Task: estimate the PET-MAD-S 1.6 (machine-learned potential) result for SnGe3 [R3m].
Answer: atomic volume 26.1 Å3/atom

Task: estimate the PW91 result for an atomically thin sheet of Mo1 Re1 S4.
Answer: workfunction 4.57 eV

Task: estimate the GGA-PBE result for Ge2 O6 Ti1 [C2, monoclinic].
Answer: lattice parameter a 9.670 Å, unit-cell edge length b 5.104 Å, c 5.875 Å, ρ_calc 3.313 g/cm³, average nearest-neighbor distance 1.767 Å and angle β between the conventional lattice vectors a and c 91.56 degrees

Q: What does GGA-PBE give for the (001) surface of N3 Nb1 Ti2 [Immm, orthorhombic] (18.2 Å film) (remark: doubtful: it includes the strain energy of another functional's geometry)?
A: The γ_surf is 2.50 J m⁻².

Task: estimate the GGA-PBEsol result for ordered In0.4Al0.6P [Imm2, orthorhombic].
Answer: lattice parameter a 3.977 Å, unit-cell edge length b 19.92 Å, c 5.620 Å, ρ_calc 3.471 g/cm³, average nearest-neighbor distance 2.395 Å and minimum interatomic distance 2.355 Å

Q: What does optB88-vdW give for the (100) surface of ordered PtGe0.5Si0.5 [Pmma, orthorhombic] (4.9 Å film)?
A: The computed E_gap is 0.00 eV.

Q: What does GGA-PBEsol give for the (11-20) surface of ScGaO3 [R3c] (10.3 Å film)?
A: The γ_surf is 1.37 J m⁻².

Task: estimate the GLLB-SC result for the (11-20) surface of ordered Sn0.25Si0.75 [R3m, rhombohedral] (8.1 Å film, hydrogen-capped).
Answer: computed E_gap 1.86 eV

Q: What does DFT-LDA give for the (10-10) surface of N3 V1 Zr2 [P-3m1, trigonal] (5.4 Å film) (remark: doubtful)?
A: The VBM depth below vacuum is 3.61 eV.

Task: estimate the GGA-PBEsol result for InGa3Al4 [Pm].
Answer: enthalpy of formation 0.07 eV/atom

Q: What does GGA-PBEsol give for the (0001) surface of dhcp palladium (11.3 Å film)?
A: The average nearest-neighbor distance is 2.737 Å, the film thickness (nucleus to nucleus) is 9.010 Å and the minimum interatomic distance is 2.737 Å.

Task: estimate the GGA-PBEsol result for Al4 Li1 Na3 O8 [C2, monoclinic].
Answer: atomic volume 12.1 Å3/atom

Task: estimate the WC result for the (11-20) surface of TiRh [P-6m2] (8.6 Å film).
Answer: DOS near E_F (about ±0.2 eV) 1.411 states/eV per atom

Q: What does GGA-PBE give for the (100) surface of FeB-type hafnium monosilicide (3.4 Å film)?
A: The workfunction is 3.18 eV.

Q: What does GGA-PBEsol give for the (11-20) surface of AuCuSn2 [P-3m1] (6.3 Å film)?
A: The γ_surf is 0.92 J m⁻².

Task: estimate the HSE06@PBE result for the (110) surface of R-Nb2O5 [C2/m] (7.3 Å film).
Answer: computed E_gap 4.59 eV
Experiment gives Nb2O5 (phase not stated) a band gap of 3.4 eV (n-type).

Q: What does r2SCAN meta-GGA give for a Cl-for-S substitution (ClS) in zirconium carbosulfide MAX phase (25% Cl)?
A: The DOS near E_F (about ±0.4 eV) is 0.294 states/eV per atom.

Task: estimate the GGA-PBE result for a Bi-for-Sb substitution (BiSb) (site 4 of 4) in ordered Ba0.5Ca0.5Sb2 [Pm, monoclinic] (1 in 16).
Answer: DOS near E_F (about ±0.4 eV) 0.285 states/eV per atom

Task: estimate the r2SCAN meta-GGA result for C15 NaPt2 (remark: doubtful).
Answer: DOS near E_F (about ±0.4 eV) 0.363 states/eV per atom

Task: estimate the r²SCAN+D3(BJ) result for an atomically thin sheet of ordered In0.5Ga0.5Te [P6_3mc, hexagonal] (1 layer).
Answer: average nearest-neighbor distance 2.684 Å, distance between the outermost atomic planes 5.269 Å and lattice parameter a 4.184 Å

Task: estimate the PET-MAD-S 1.6 (machine-learned potential) result for Al1 B1 Ga3 In3 N8 [Cm, monoclinic].
Answer: atomic volume 12.1 Å3/atom

Task: estimate the SCAN result for the (001) surface of scheelite-type silver perrhenate (11.3 Å film).
Answer: VBM depth below vacuum 7.36 eV

Q: What does DFT-LDA give for FeB-type manganese monoboride [Pnma, orthorhombic]?
A: The DOS near E_F (about ±0.2 eV) is 0.666 states/eV per atom, the spin polarization near E_F is 29.56 % and the maximum site-projected spin moment is 1.752 μ_B.

Task: estimate the GGA-PBE result for GeSiO4 [P21/c].
Answer: enthalpy of formation -2.09 eV/atom

Q: What does PET-MAD-S 1.6 (machine-learned potential) give for AgCu2Sn [Pmmn]?
A: The enthalpy of formation is 0.07 eV/atom.

Task: estimate the DFT-LDA result for an atomically thin sheet of ferrous chloride (FeCl2) [R-3m, rhombohedral] (3 layers).
Answer: workfunction 5.55 eV

Task: estimate the PET-OMat-S (machine-learned potential) result for dinickel silicide (Ni2Si) [Fmmm, orthorhombic].
Answer: atomic volume 10.9 Å3/atom
Measurements on Ni2Si (P63/mmc) find a volume of 10.22 Å³/atom (diffraction).

Task: estimate the PBE+D3(BJ) result for a N-for-Se substitution (NSe) in Mo1 S1 Se1 [P-3m1, trigonal] (under -3% of biaxial strain in the (0001) plane (on the ordered crystal's own axes), 12.5% N).
Answer: lattice parameter a 3.115 Å, c 12.45 Å, ⟨d⟩ from the doped site to its 3 NNs 1.982 Å and relative change in volume per atom -0.867 %

Task: estimate the GGA-PBEsol result for the (010) surface of Al1 B1 N2 [Cm, monoclinic] (8.1 Å film).
Answer: γ_surf 1.51 J m⁻²

Task: estimate the GGA-PBE result for the (110) surface of ZrTiSi4 [F222] (6.4 Å film).
Answer: DOS near E_F (about ±0.2 eV) 0.534 states/eV per atom

Q: What does GGA-PBEsol give for AlCu [R-3m]?
A: The DOS near E_F (about ±0.4 eV) is 0.336 states/eV per atom.

Task: estimate the GGA-PBE result for the (001) surface of pyrite-type SnO2 [Pa-3] (5.1 Å film) (remark: doubtful: it includes the strain energy of another functional's geometry).
Answer: γ_surf 1.37 J m⁻²